Computed values

InAl$_{3}$AsSb$_{3}$ in P3m1 / PBEsol (remark: without LO-TO splitting) / highest Γ-point phonon frequency: 344 1/cm
Ga$_{3}$AlN$_{2}$P$_{2}$ in Amm2 / HISS / volume per atom: 15 A^3/atom
CaCrF6 in R-3 / SevenNet-0 (machine-learned potential) / lowest optical phonon frequency at Γ (imaginary shown as negative): 36.89 1/cm
Hf$_{2}$VS$_{2}$Se$_{4}$ in P3m1 / MS1 / magnetization M: 0.1 μB/atom
EuVNiAs2 in I-4m2 / HSE06 (remark: doubtful: it includes the strain energy of another functional's geometry) / heat of formation: -0.9 eV/atom
ilmenite NiTiO$_{3}$ / B3LYP (remark: not the ground state) / lowest optical phonon frequency at Γ (imaginary shown as negative): 182.4 1/cm
Sr3Sb2O8 in R-3m / HSE06 / average electron effective mass: 0.40 m₀
KAgNaIrH$_{6}$ in F-43m / PBEsol (remark: doubtful: the cell and its end members may not have kept one structure) / ΔH$_{mix}$ relative to K$_{2}$NaIrH$_{6}$ (Fm-3m) and Ag$_{2}$NaIrH$_{6}$ (Fm-3m): 12.89 meV atom⁻¹
Ga$_{3}$AlAs$_{2}$Sb$_{2}$ in P3m1 / PBEsol (remark: without LO-TO splitting) / highest Γ-point phonon frequency: 345 1/cm
HfTiPd$_{2}$W$_{2}$ in Imm2, [010] axis strained by +2.25%, remaining dimensions unchanged / PBEsol / lowest optical phonon frequency at Γ (imaginary shown as negative): -35.53 1/cm
Hg6S2Te3Se in Cm / LDA (remark: doubtful: it includes the strain energy of another functional's geometry) / heat of formation: -0.2 eV/atom
CdCoNiPb in F-43m / HSE06 / magnetization M: 0.5 μB/atom
antifluorite Mg$_{2}$Si, +1.2% [001] uniaxial strain / WC / strain energy: 1.029 meV atom⁻¹ / σ (uniaxial, tension positive): 1.310 GPa
scheelite CaWO$_{4}$, P = 12 GPa / r2SCAN (remark: without LO-TO splitting) / highest Γ-point phonon frequency: 951 1/cm [measured: CaWO4 (scheelite, I41/a) at ambient pressure: highest zone-centre phonon 912 cm⁻¹ (single crystal, Raman, Ag mode)]
K$_{2}$GeBr$_{4}$ in C2/m / evGW0@r²SCAN / calculated bandgap energy: 4.1 eV
BeCd$_{3}$SeTe$_{3}$ in P3m1 / PET-OMAD-S+D3(BJ) (machine-learned potential) / polycrystalline shear modulus in the Voigt-Reuss-Hill approximation: 15.84 GPa / E$_{VRH}$: 42.98 GPa / elastic modulus C$_{11}$: 66.88 GPa / elastic modulus C$_{12}$: 38.93 GPa / elastic modulus C$_{13}$: 35.24 GPa / elastic modulus C$_{33}$: 101.6 GPa
beta-Sn in I4$_{1}$/amd, -1.2% [100] uniaxial strain / r2SCAN / volume per atom: 28 A^3/atom [measured: unstrained Sn (I41/amd): volume 27.06 Å³/atom (298 K, diffraction)]
CrRh4CuGa2 in P4/mmm, at 5 GPa / HSE06 / volume per atom: 13 A^3/atom
Hf$_{2}$Zr$_{2}$CN in Cmmm / HSE06 / calculated bandgap energy: 0.0 eV
LaPd$_{2}$B$_{2}$C in I4/mmm / r2SCAN / electronic density of states near the Fermi level (within about 0.2 eV): 0.336 states/eV per atom / direction-averaged Drude plasma frequency: 4.758 eV / in-plane Drude plasma frequency: 5.006 eV / ħω_p,c: 4.216 eV / orientationally averaged ρλ figure of merit: 13.47 10⁻¹⁶ Ω m² / basal-plane ρλ: 11.77 10⁻¹⁶ Ω m²
ZrS2 in P63mc, +2.4% uniaxial strain along [0001] / HSE06+D3 / average transverse strain: -0.061 %
TiNiPd$_{2}$ in P4/mmm / PBEsol / elastic modulus C$_{13}$: 158.1 GPa / elastic modulus C$_{33}$: 301.8 GPa / elastic modulus C$_{44}$: 122.7 GPa / ν (Hill average): 0.290 / isotropic aggregate V$_{P}$: 5.918 km/s / transverse acoustic velocity v$_{T}$ in polycrystalline form: 3.218 km/s
HfWSi$_{2}$C$_{4}$ in P3m1 / PET-OMAD-S (machine-learned potential) (remark: doubtful: the cell is unstable against strain in DFT) / elastic modulus C$_{11}$: 331.9 GPa / elastic modulus C$_{12}$: 107.8 GPa / elastic modulus C$_{13}$: 130.2 GPa / elastic modulus C$_{33}$: 382.7 GPa / elastic modulus C$_{44}$: -57.11 GPa
TaNi2Si2 in I4/mmm / HSEsol / electronic density of states near the Fermi level (within about 0.2 eV): 0.257 states/eV per atom
Mg$_{2}$Pd$_{2}$Sn in Immm / r2SCAN / electronic density of states near the Fermi level (within about 0.2 eV): 0.374 states/eV per atom
Ba2AuN in No. 166 / LDA (remark: doubtful) / average electron effective mass: 0.21 m₀
TiNbZn$_{2}$ in P4/mmm, -1% [100] uniaxial strain / HSE06 / lowest optical phonon frequency at Γ (imaginary shown as negative): 163.3 1/cm
TiS3 in P21/m / r²SCAN+D3(BJ) / unit cell dimension a: 4.979 Å / b-axis length: 3.397 Å / cell parameter along the c axis: 8.781 Å / density: 3.248 g cm⁻³ / mean distance to the closest neighbouring atom: 2.242 Å / angle β between the conventional lattice vectors a and c: 97.32 ° [measured: a = 4.968, b = 3.401, c = 8.81 Å (295 K, powder X-ray diffraction, on the paper's own axes), density 3.22 g/cm³ (pycnometry)]
NaTaN2 in R-3m, at 7.5 GPa / r2SCAN / unit cell dimension a: 3.092 Å / cell parameter along the c axis: 16.42 Å / density: 8.501 g cm⁻³ / mean distance to the closest neighbouring atom: 2.176 Å / shortest center-to-vertex distance in the Ta coordination polyhedron: 2.093 Å / distance from Ta to its farthest first-shell neighbor: 2.093 Å [measured: NaTaN2 (R-3m) at ambient pressure: a = 3.13, c = 17.013 Å (293 K, powder X-ray diffraction)]
BaBO$_{3}$ in P1, P = 1.5 GPa / PBEsol (remark: doubtful: two programs disagree under PBEsol) / calculated bandgap energy: 3.7 eV
InAlN$_{2}$ in R-3m / PBEsol / volume per atom: 10 A^3/atom
LaPdGa$_{2}$Si in I4mm / optB88-vdW / heat of formation: -0.7 eV/atom